Computed values

Re₂O(PO₄)₂F [C2, #5] by r2SCAN → shear modulus G 54 GPa, modulus of elasticity in tension 133 GPa
BaHgS₂ [Pmc2₁, #26] by r2SCAN+rVV10 → average volume per atom 28 A^3/atom [measured: volume = 27.86 Å³/atom (296 K, diffraction)]
OsBP5 [Pc] by r2SCAN → net magnetization 0.0 μ_B/atom
K₂NiAs₂ [Cmcm, #63] by PBE → average volume per atom 27 A^3/atom [measured: volume = 26.32 Å³/atom (diffraction)]
ordered Na₀.₅Li₀.₅Au₂ [F4̄3m, #216] by r2SCAN → formation energy -0.4 eV atom⁻¹
Lu2CoCrO6 [P21/c] by r2SCAN+U → density ρ 8.95 g/cm³, signed distance to the hull of all other phases (positive above) 14 meV per atom
ScNiB₂ [Pnma, #62], spin polarisation off by r2SCAN → density ρ 5.06 g/cm³, cohesive energy (E_coh) 5.90 eV atom⁻¹, total density of states (TDOS) at EF 0.44 per eV per atom
LaPtAl [P6̄m2, #187] by r2SCAN → density ρ 8.53 g/cm³, total density of states (TDOS) at EF 0.683 per eV per atom
La3Tl [Pm-3m] by r2SCAN → average volume per atom 33 A^3/atom [measured: volume = 33.75 Å³/atom (diffraction)]
Ba2GeTcO6 [Cmmm], double counting: following, kelvin: 600 by PBEsol+DMFT at 600 K, paramagnetic → DMFT spectral gap in the paramagnetic state 0.9 eV, maximum persistent local magnetic moment along one axis in the paramagnetic state (DMFT) 2.6 μB, maximum DMFT instantaneous local moment √⟨m_z²⟩ 2.81 μB
NbSn2 [P6222] by r2SCAN → net magnetization 0.0 μ_B/atom
Ba₅Ni₅O₁₄ [P3̄m1, #164] by r2SCAN+U → formation energy -1.8 eV atom⁻¹
Y6Ir2Al [Immm] by r2SCAN → density ρ 6.76 g/cm³, signed distance to the hull of all other phases (positive above) 20 meV per atom, cohesive energy (E_coh) 5.35 eV atom⁻¹, total density of states (TDOS) at EF 0.70 per eV per atom
YF₃ [I4̄, #82] by r2SCAN → density ρ 4.98 g/cm³, signed distance to the hull of all other phases (positive above) 94 meV per atom, cohesive energy (E_coh) 6.08 eV atom⁻¹ [measured: YF3 (Pnma): density = 5.069 g/cm³, cohesive energy = 6.14 eV per atom (heats of formation)]
AlHfO2N [Pnma] by HSE06 → calculated electronic band gap 5.4 eV
NiSb₂Si₂O₁₀ [P1̄, #2] by r2SCAN+U → formation energy -2.1 eV atom⁻¹